Computed values

According to r2SCAN+D3(BJ)-ATM+SOC, C5H3ClN2O2 [P1, No. 1] (at 4 GPa) has a cell volume per atom of 9.6 Å³/atom. In experiments on C5H3ClN2O2 (P1) at ambient pressure, the volume is 11.50 Å³/atom (100 K, diffraction). At the PBEsol level, ZnCa2Sb2 [C2/m, No. 12] shows a cell volume per atom of 26.3 Å³/atom. According to PBEsol, Sn2Ga3PdLi3 [P-62m, No. 189] has a cell volume per atom of 17.5 Å³/atom. According to HSE06, NiMg2CaSe4 [Fmmm, No. 69] has a cell volume per atom of 21.1 Å³/atom. According to PBEsol, chalcopyrite magnesium silicon nitride [I-42d, No. 122] (-1.2% biaxial strain in the (001) plane) has a cell volume per atom of 10.6 Å³/atom. According to PBEsol, Ti3SbO2 [P-3m1, No. 164] has a cell volume per atom of 12.6 Å³/atom. At the PBEsol level, Zn7PbO8 [P3m1, No. 156] (+3% biaxial strain in the (0001) plane) shows a cell volume per atom of 13.1 Å³/atom. According to BEEF-vdW, Cu3AgCo [R3m, No. 160] (-1% biaxial strain in the (0001) plane) has a cell volume per atom of 13.3 Å³/atom. According to HSE06, Sc5Zn4Al [P4/mmm] has a cell volume per atom of 18.9 Å³/atom. At the r2SCAN level, Pd4Sr2Si3 [I-4m2, No. 119] shows a cell volume per atom of 20.1 Å³/atom. According to r2SCAN, RhZr3Hf3Sb2 [P-62m, No. 189] has a cell volume per atom of 21.4 Å³/atom. According to r2SCAN, In4CuNi5 [P4/mmm, No. 123] has a cell volume per atom of 14.3 Å³/atom. At the SevenNet-0 (machine-learned potential) level, MgY2Ni9 [R3m] (-1.5% biaxial strain in the (10-10) plane) shows a cell volume per atom of 13.7 Å³/atom. According to PBEsol, TiMo2TaSi4 [Pmm2] (-1.2% biaxial strain in the (100) plane) has a cell volume per atom of 14.5 Å³/atom. According to CHGNet 0.3.0 (machine-learned potential), vanadium digermanide (VGe2) [I4/mmm, No. 139] has a cell volume per atom of 15.0 Å³/atom. At the SevenNet-0 (machine-learned potential) level, Mo3NbCN3 [P3m1, No. 156] (+0.8% biaxial strain in the (0001) plane) shows a cell volume per atom of 10.8 Å³/atom. At the PET-OMat-S (machine-learned potential) level, MgPb4S2Se3 [R3m] shows a cell volume per atom of 34.6 Å³/atom. According to r2SCAN, RuTiBaO6 [P-31m, No. 162] has a cell volume per atom of 14.8 Å³/atom. At the r2SCAN-L level, Ta2Mg2SrO8 [R3m, No. 160] shows a cell volume per atom of 13.9 Å³/atom. According to r2SCAN, Ni3AlSn2 [P4/mmm] (at 2.5 GPa) has a cell volume per atom of 14.1 Å³/atom. According to HSE06, PbHg2Zn3Se6 [Pmm2] has a cell volume per atom of 27.5 Å³/atom. According to r2SCAN, Rb4BeAsP [P1] has a cell volume per atom of 37.4 Å³/atom. At the HISS level, BiSn2Pd8 [C2/m, No. 12] (+1.6% uniaxial strain along [100]) shows a cell volume per atom of 16.9 Å³/atom. At the GFN1-xTB (tight binding) level, In2Al3NP4 [R3m] shows a cell volume per atom of 21.8 Å³/atom. At the HSE06 level, TlAgRb2F6 [C2/m, No. 12] (+2% uniaxial strain along [100]) shows a cell volume per atom of 18.8 Å³/atom. According to GFN1-xTB (tight binding), Ga2GeO5 [Pnnm] (at 20 GPa) has a cell volume per atom of 11.0 Å³/atom. At the rev-vdW-DF2 level, tungsten difluoride dioxide (WO2F2) [Cmcm, No. 63] shows a cell volume per atom of 13.0 Å³/atom. According to MACE-MPA-0+D3(BJ) (machine-learned potential), C3H7NO2Se [P212121, No. 19] has a cell volume per atom of 9.9 Å³/atom. At the GFN1-xTB (tight binding) level, titanium (Ti) [R-3m, No. 166] shows a cell volume per atom of 18.2 Å³/atom. Measurements on Ti (P63/mmc) find a volume of 17.64 Å³/atom (diffraction). At the PET-MAD-S 1.6 (machine-learned potential) level, Y5LaAs6 [C2/m, No. 12] (+2% biaxial strain in the (010) plane) shows a cell volume per atom of 26.2 Å³/atom. At the r2SCAN level, chalcopyrite copper aluminium diselenide (-1% uniaxial strain along [001]) shows a cell volume per atom of 21.5 Å³/atom. As measured, unstrained CuAlSe2 (I-42d) has a volume of 21.54 Å³/atom (diffraction). According to MS2, CdSiCl6 [R-3, No. 148] has a cell volume per atom of 22.3 Å³/atom.